Formula & Symmetry & Case & Functional & Calculated energy gap [eV] & observed \\
\hline
PbCdSn$_{2}$Se$_{4}$ & P2/m & +1.6% (001) biaxial strain & HSE06 hybrid DFT & 0.00 & - \\
Sr$_{4}$Ag & Pm$\bar{3}$m & - & HSE06 hybrid DFT & 0.00 & - \\
B$_{3}$As$_{2}$Bi & P3m1 & - & GGA-PBEsol & 0.19 & - \\
α-SnSe & Pnma & - & LDA (VWN) & 0.57 & band gap 0.9 eV (orthorhombic GeS type) \\